First-principles data

CsBa2Nb3O10 (space group P4/mmm); HSE06; calculated Eg: 2.9 eV [experiment: band gap 3.25 eV (powder, diffuse reflectance)]
potassium iron oxide (KFe3O5) (space group C2/m); r2SCAN+U; V/N: 12 Å³ per atom
lithium gold iodide (LiAuI4) (space group P21/c); optB86b-vdW; V/N: 33 Å³ per atom [experiment: volume 33.09 Å³/atom (diffraction)]
yttrium vanadium oxide (Y2VO5) (space group C2/c); r2SCAN+U; V/N: 14 Å³ per atom
NiMnTe2 (space group P-3m1), double counting: fixed, kelvin: 600; PBEsol+DMFT at 600 K with a fixed double counting; magnetic-ion contribution to the states at the poorer edge of the DMFT gap (0 if there is no gap or a wide band sets it): 0.0 %
strontium chloride (space group P63mc); r2SCAN+rVV10; magnetic moment: 0.0 μB per atom
calcium copper fluoride (CaCuF4) (space group I4/mcm); r2SCAN+rVV10; E_f: -3.1 eV per atom
Mn3Ti3O8 (space group P21/c); r2SCAN+U; V/N: 12 Å³ per atom
rubidium copper palladium chloride (Rb2CuPdCl5) (space group P4/mmm); r2SCAN; E_f: -1.4 eV per atom
iron cobalt germanide (FeCo2Ge2) (space group P-6m2); r2SCAN; volumetric mass density: 7.89 g cm⁻³; cohesive energy (E_coh): 4.31 eV per atom; electronic density of states at the Fermi level N(EF): 0.725 per eV per atom
ferric oxide (space group P-1); r2SCAN+U; V/N: 11 Å³ per atom [experiment: Fe2O3 (R-3c): volume 10.09 Å³/atom (diffraction)]
rubidium lithium cobalt fluoride (Rb2LiCoF6) (space group P63mc); r2SCAN+U; volumetric mass density: 4.14 g cm⁻³; E_compound − E_competing phases: 11 meV atom⁻¹
CaMgMnN2 (space group P-3m1); r2SCAN; calculated Eg: 0.6 eV
rhodium boride (Rh2B) (space group Pnnm); r2SCAN; V/N: 12 Å³ per atom
calcium ruthenium zinc germanide (Ca2Ru4ZnGe3) (space group I4/mmm); r2SCAN; V/N: 18 Å³ per atom
Mn2RuGe (space group P4/mmm); r2SCAN; V/N: 14 Å³ per atom
LiV2F6 (space group R3); r2SCAN+U; V/N: 12 Å³ per atom
uranium gold germanide (UAuGe) (space group P63/mmc); r2SCAN; volumetric mass density: 12.68 g cm⁻³; E_compound − E_competing phases: -46 meV atom⁻¹; cohesive energy (E_coh): 4.74 eV per atom; electronic density of states at the Fermi level N(EF): 0.88 per eV per atom
yttrium platinum silicide (YPt3Si2) (space group P6/mmm); r2SCAN; V/N: 17 Å³ per atom
hafnium nitride (Hf4N3) (space group R-3m); r2SCAN; bulk elastic modulus: 236 GPa
magnesium cadmium telluride (Mg3CdTe4) (space group P-43m); r2SCAN+rVV10; magnetic moment: 0.0 μB per atom
lanthanum ruthenium carbide (LaRuC2) (space group Amm2); r2SCAN; magnetic moment: 0.0 μB per atom
rhenium cobalt nitride (Re2CoN) (space group P-6m2); r2SCAN; V/N: 11 Å³ per atom
Nd4Ge2SeS (space group I-4m2); r2SCAN+rVV10; V/N: 27 Å³ per atom
Fe3O2F5 (space group P-1); r2SCAN+U; volumetric mass density: 4.34 g cm⁻³; E_compound − E_competing phases: 29 meV atom⁻¹
thallium monosulfide (space group Pnma); r2SCAN+rVV10; volumetric mass density: 6.84 g cm⁻³; cohesive energy (E_coh): 2.99 eV per atom [experiment: TlS (tetragonal, I4/mcm): density 7.61 g/cm³]
potassium iron sulfide (KFe2S3) (space group Cmcm); r2SCAN; maximum local magnetic moment: 3.07 μ_B; saturation magnetisation μ_0M_s: 0.00 T; magnetic energy difference ΔE = E_other − EFM (lowest-energy other order): -525 meV per magnetic atom
Th7Fe3 (space group P63mc); r2SCAN; E_f: 0.1 eV per atom
CuBe2 (space group Fd-3m); PBE; V/N: 9 Å³ per atom
barium cadmium hydride (Ba2CdH6) (space group Fm-3m); r2SCAN; volumetric mass density: 4.78 g cm⁻³; E_compound − E_competing phases: 44 meV atom⁻¹; cohesive energy (E_coh): 2.51 eV per atom
diaspore (AlO(OH)) (space group Pnma); PBE; magnetic moment: 0.0 μB per atom
Rb2CrBr2Cl2 (space group Cmce); r2SCAN+rVV10 fit to orders; magnon bandwidth W from a fit to the energies of magnetic configurations: 122 meV; Curie-Weiss temperature from energy mapping: 473 K